Calculations on rock-salt CdS in #225 with DFT (PBEsol) yield a mass per unit volume of 6.098 g/cc, an avg. NN distance r$_{NN}$ of 2.699 Å, an a-axis lattice constant of 5.399 Å and an avg. NN distance at the S site (6 neighbors) of 2.699 Å. In the lab, it shows a = 5.464 Å (powder). In the lab, CdS (greenockite, hexagonal, P63mc) shows a density of 4.82 g/cm³.

With r2SCAN meta-GGA, we obtain for 2H-ZnSe a mass per unit volume of 5.269 g/cc, an avg. NN distance r$_{NN}$ of 2.453 Å, an a-axis lattice constant of 3.999 Å, a c lattice constant of 6.571 Å and an avg. NN distance at the Se site (4 neighbors) of 2.454 Å. When it is measured, the density is 5.266 g/cm³ (wurtzite) and a = 4.01, c = 6.54 Å (wurtzite).

Calculations on In in Im-3m with DFT (PBEsol) yield a mass per unit volume of 7.380 g/cc, an avg. NN distance r$_{NN}$ of 3.226 Å, an a-axis lattice constant of 3.725 Å and an avg. NN distance at the In site (8 neighbors) of 3.226 Å. In the lab, In (distorted ccp, I4/mmm) shows a density of 7.31 g/cm³.

With r2SCAN meta-GGA, we obtain for Sc2CuGa8 in P4/mmm a mass per unit volume of 6.420 g/cc, an avg. NN distance r$_{NN}$ of 2.682 Å, an a-axis lattice constant of 4.178 Å, a c lattice constant of 10.54 Å and an avg. NN distance at the Sc site (13 neighbors) of 2.927 Å.

With DFT (PBEsol), we obtain for MoIr$_{9}$ in #187 a mass per unit volume of 21.37 g/cc, an avg. NN distance r$_{NN}$ of 2.695 Å, an a-axis lattice constant of 2.726 Å, a c lattice constant of 22.05 Å and an avg. NN distance at the Ir site (12 neighbors) of 2.719 Å.

With r2SCAN meta-GGA, we obtain for Al$_{3}$As$_{2}$Sb in #8 a mass per unit volume of 3.903 g/cc, an avg. NN distance r$_{NN}$ of 2.493 Å, an a-axis lattice constant of 21.47 Å, a lattice constant b of 4.135 Å, a c lattice constant of 7.166 Å and a β (conventional cell) of 109.4 deg.

Calculations on CuPt-type InGaAs$_{2}$ with DFT (PBE) yield a mass per unit volume of 5.208 g/cc, an avg. NN distance r$_{NN}$ of 2.537 Å, an a-axis lattice constant of 4.220 Å, a c lattice constant of 20.74 Å and a shortest distance between gallium and a neighbouring atom of 2.483 Å.

Calculations on Ti$_{4}$CN$_{3}$ in #166 with DFT (PBEsol) yield a mass per unit volume of 5.391 g/cc, an avg. NN distance r$_{NN}$ of 2.108 Å, an a-axis lattice constant of 2.989 Å, a c lattice constant of 29.32 Å and an avg. NN distance at the Ti site (6 neighbors) of 2.114 Å.